Calculated properties

formula	space group	system	theory	cell volume per atom [A^3/atom]	measured
trigonal Sn2Pt2Rh	#164	-	hybrid DFT (HSE06)	19.0	-
tetragonal InAg2BS4	#82	+1% biaxial strain parallel to (001)	DFT (PBEsol)	19.7	-
Ba6TiO8	Fm-3m	-	PET-MAD-S 1.6+D3(BJ) (machine-learned potential)	19.9	-
Zn5STe4	R3m	-	DFT (PBEsol)	26.1	-
tetragonal SbPO5	#129	-	SevenNet-0 (machine-learned potential)	11.9	SbPO5 (C2/c): volume = 12.35 Å³/atom (diffraction)
rhombohedral Rh3Cu2LiS6	#148	-	DFT (PBEsol)	14.7	-
monoclinic AlIn3P2As2	#5	-	DFT (r2SCAN)	25.6	-
trigonal Cu9Pd2Li	#164	-	DFT (r2SCAN)	12.2	-
triclinic InZnAgTe3	#1	-	PET-OMAD-S (machine-learned potential)	31.4	-
orthorhombic Sn3Rh2Si	#42	-	DFT (r2SCAN)	18.3	-
hexagonal GaY2Sc3N6	#187	-	DFT (r2SCAN)	14.4	-
alpha-Li2O	-	-	DFT (PBEsol)	8.0	volume = 8.23 Å³/atom (diffraction)